Simulation summary

DFT (PBEsol) predicts that VNb$_{3}$O$_{8}$ (Cmmm) (ε_[010] = -1%, uniaxial) (remark: not the ground state) has a cell volume per atom of 11.2 Å3/atom.

DFT (PBE) predicts that wurtzite AlP has a calculated E$_{g}$^dir of 2.352 eV. As measured, AlP (zincblende, F-43m) has a smallest direct gap of 3.62 eV (298 K).

revPBE+D3(BJ) predicts that 2H-SnS$_{2}$ (P$\bar{3}$m1) (-2.4% biaxial strain parallel to (0001)) has a ΔE vs. the undeformed cell of 12.19 meV atom⁻¹ and an average in-plane stress (σ$_{xx}$ + σ$_{yy}$)/2 (tensile > 0) of -3.942 GPa.

HSE06 hybrid DFT predicts that NiSr$_{2}$TeO$_{6}$ (I4/m) (remark: not the ground state) has a maximum site-projected spin moment of 1.732 μ_B.

r2SCAN meta-GGA predicts that AlB2-type VB2 (P6/mmm) has a K$_{0}$ of 297 GPa. As measured, it has a bulk modulus of 322 GPa.

PW91 gives CdAl2Se2Te2 (C2) (-1.5% biaxial strain in the (001) plane) a calculated E$_{gap}$ of 1.58 eV.

DFT (PBE) gives ZrHfNi$_{4}$Si$_{4}$ (Cmmm) (ε_[010] = +1%, uniaxial) a DOS near E$_{F}$ (about ±0.2 eV) of 0.555 states/eV per atom.

DFT-LDA gives Mo2SSe2Te (P3m1) (+6.75% shear strain between [11-20] and [0001]) (remark: without LO-TO splitting) a maximum zone-center phonon frequency (no LO-TO splitting) of 433 cm-1.

MACE-MPA-0 (machine-learned potential) predicts that In$_{4}$PAs$_{2}$Sb (Pm) (+0.75% biaxial strain parallel to (001)) has a ΔE vs. the undeformed cell of 1.022 meV atom⁻¹ and an average in-plane stress (σ$_{xx}$ + σ$_{yy}$)/2 (tensile > 0) of 0.712 GPa.

PBE+U gives Cr$_{2}$Sr$_{4}$O$_{7}$ (Cmce) a net magnetic moment μ of 0.00 μ_B/atom.

GFN1-xTB (tight binding) predicts that Mo$_{3}$NbS$_{8}$ (Imm2) (+0.8% biaxial strain parallel to (010)) has a DOS near E$_{F}$ (about ±0.4 eV) of 0.316 states/eV per atom, a ΔE vs. the undeformed cell of 1.356 meV atom⁻¹ and an average in-plane stress (σ$_{xx}$ + σ$_{yy}$)/2 (tensile > 0) of 1.366 GPa.

PBE+D3(BJ) predicts that Cd$_{2}$SeTe (P3m1) (remark: without LO-TO splitting) has a maximum zone-center phonon frequency (no LO-TO splitting) of 177 cm-1.

DFT-LDA predicts that AlGa$_{5}$N$_{4}$As$_{2}$ (P3m1) (remark: doubtful: it includes the strain energy of another functional's geometry) has an enthalpy of formation of -0.34 eV/atom.

r2SCAN meta-GGA gives AlSb (F-43m) a density of 4.178 g cm⁻³, a mean nearest-neighbour (NN) spacing of 2.678 Å, an a-axis length of 6.184 Å and an average Al-site bond length (4 nearest neighbors) of 2.678 Å. As measured, it has a density of 4218 kg/m³ (298 K) and a = 6.135 Å (zinc blende).

DFT (PBEsol) predicts that GaY2N3 (P3m1) has an ε$_{s}$ of 14.0.

r²SCAN+rVV10 gives MoSnS$_{4}$ (P2/m) (cell parameters taken from SnMoSe$_{4}$) a DOS near E$_{F}$ (about ±0.2 eV) of 0.352 states/eV per atom.

DFT (PBEsol) predicts that NbTaP$_{2}$ (Imm2) has a K$_{0}$ of 212 GPa.

DFT-LDA gives beta′-ZnAg an elastic stiffness coefficient c$_{44}$ of 81.81 GPa and a Poisson's ratio (Voigt–Reuss–Hill average) of 0.407. Experimentally, it has a C44 of 54.8 GPa (ultrasonic pulse-echo data of Matsuo 1980).

PET-MAD-S 1.6 (machine-learned potential) gives Hf$_{2}$LaNaO$_{6}$ (Fm$\bar{3}$m) (under 12 GPa pressure) a VRH shear modulus G of 112.0 GPa, an aggregate Young's modulus Y (VRH) of 287.9 GPa, an elastic stiffness coefficient c$_{11}$ of 476.7 GPa, an elastic stiffness coefficient c$_{12}$ of 96.38 GPa and an elastic stiffness coefficient c$_{44}$ of 77.46 GPa.

MACE-MPA-0 (machine-learned potential) gives Pb$_{2}$RbKO$_{3}$ (R$\bar{3}$m) a K$_{0}$ of 17 GPa.

SCAN predicts that MoTiSi2 (P-6m2) has a cell volume per atom of 14.8 Å3/atom.

WC predicts that CGeSi$_{4}$ (Imm2) (ε_[100] = -1.5%, uniaxial) has a DOS near E$_{F}$ (about ±0.2 eV) of 0.085 states/eV per atom.

DFT-LDA predicts that InSc$_{4}$N$_{5}$ (Immm) (+1.6% biaxial strain parallel to (010)) has a ΔE vs. the undeformed cell of 7.619 meV atom⁻¹ and an average in-plane stress (σ$_{xx}$ + σ$_{yy}$)/2 (tensile > 0) of 6.503 GPa.

DFT (PBEsol) predicts that GeSb$_{2}$Se$_{2}$Te$_{2}$ (Imm2) has an enthalpy of formation of -0.09 eV/atom.

DFT (PBE) predicts that RuCoGeSi (Pm) has an average Ru-site bond length (10 nearest neighbors) of 2.637 Å.

optB88-vdW predicts that TaSiC$_{2}$ (P6$_{3}$mc) has a DOS near E$_{F}$ (about ±0.2 eV) of 0.352 states/eV per atom.

DFT (PBEsol) gives Ni$_{2}$Pt$_{2}$Co (Imm2) a DOS near E$_{F}$ (about ±0.2 eV) of 1.296 states/eV per atom, a near-E$_{F}$ spin polarization of -63.70 % and a maximum site-projected spin moment of 1.857 μ_B.

DFT (PBE) predicts that Cu$_{2}$Ir (P$\bar{3}$m1) (-3% biaxial strain parallel to (0001)) has a strain perpendicular to the (0001) plane of 2.294 %.

non-SCC DFTB (tight binding) predicts that SiC (P63/mmc) has a cell volume per atom of 11.5 Å3/atom. Experimentally, SiC (R3m) has a volume of 10.33 Å³/atom (diffraction).

rVV10 gives PbScSbBr$_{2}$ (P$\bar{6}$m2) (remark: doubtful) a reciprocal of the direction-averaged inverse hole effective mass of 1.302 m0.

DFT (PBE) gives NiPtCoCu (Pmmm) (-0.75% biaxial strain parallel to (100)) a Fermi-level density of states of 1.274 states/eV per atom, a mean carrier speed at the Fermi energy of 2.688 10⁵ m/s, a near-E$_{F}$ spin polarization of -60.48 % and a maximum site-projected spin moment of 1.719 μ_B.

DFT (PBEsol) gives In4AlN5 (R3m) a cell volume per atom of 14.5 Å3/atom.